{"formula": "C12H20N2O6", "sg": "P-1", "lab value": "volume = 8.61 Å³/atom (120 K, diffraction)", "xc": "r2SCAN+rVV10", "mean atomic volume [A^3/atom]": 8.0}
{"formula": "Ba₃Zn₂Sb₄", "sg": "C2/m", "xc": "r2SCAN+rVV10", "mean atomic volume [A^3/atom]": 31.8}
{"formula": "ScHfRuRh", "sg": "P4mm", "xc": "DFT (r2SCAN)", "mean atomic volume [A^3/atom]": 16.8}
{"formula": "Zr₆IrPt", "sg": "I4/mmm", "xc": "DFT (r2SCAN)", "mean atomic volume [A^3/atom]": 20.5}
{"formula": "MgNiSi", "sg": "I4/mmm", "xc": "DFT (r2SCAN)", "mean atomic volume [A^3/atom]": 14.9}
{"formula": "La₄MnSe₇", "sg": "Cm", "xc": "r2SCAN+rVV10", "mean atomic volume [A^3/atom]": 27.9}
{"formula": "TlBr₂F", "sg": "C2/m", "xc": "r2SCAN+rVV10", "mean atomic volume [A^3/atom]": 29.3}
{"formula": "Au₄In₃Sb₃", "sg": "P3m1", "xc": "DFT (r2SCAN)", "mean atomic volume [A^3/atom]": 24.2}